First-principles data

formula & symmetry & case & method & remark & result & experiment \\
\hline
CaGeO6Se & P312 & - & evGW0@PBEsol & - & calculated smallest direct gap 5.991 eV & - \\
Br4HfI2Rb2 & C2/m & -2.4% uniaxial strain along [010] & DFT (PBEsol) & without LO-TO splitting & top optical phonon 200 cm⁻¹ & - \\
AuGaSe2 & P1 & on the lattice of AuGaTe2 & rVV10 & without LO-TO splitting & top optical phonon 250 cm⁻¹ & - \\
L12 Ni3Ge & Pm-3m & -1.5% biaxial strain in the (111) plane & DFT (PBEsol) & - & mean Fermi velocity 1.476 10⁵ m/s; energy relative to the unstrained cell 6.875 meV/atom; mean in-plane stress, positive in tension -6.860 GPa & - \\
C49 Si2Ti & - & - & DFT (PBEsol) & - & volume 13.9 Å³ per atom & Si2Ti (Fddd): volume 14.14 Å³/atom (diffraction) \\
Be2SSe & P-4m2 & - & DFT (r2SCAN) & - & volume 15.8 Å³ per atom & - \\
LiNaPRb & R3m & - & DFT (PBEsol) & doubtful: the gap is so narrow that the bands may be crossed or inverted & calculated smallest direct gap 0.052 eV & - \\
AlInO6W & P312 & +1% biaxial strain in the (10-10) plane & PET-OMat-S (machine-learned potential) & - & energy relative to the unstrained cell 2.448 meV/atom; mean in-plane stress, positive in tension 3.589 GPa & - \\
GaInS3 & Cmc2_1 & - & rVV10 & - & volume 23.1 Å³ per atom & - \\
CuMnZn6 & P4/mmm & - & LDA (VWN) & - & density of states within about 0.2 eV of the Fermi level 0.345 states/eV per atom; spin polarisation near the Fermi level -24.75 %; largest spin moment on one atom 2.963 μB & - \\
CMoN2Ta2 & Ama2 & - & HISS+SOC & - & calculated band gap 0.00 eV & - \\
Zr4AgAl3 & Pmmm & - & DFT (PBEsol) & - & elastic Debye temperature 325.0 K & - \\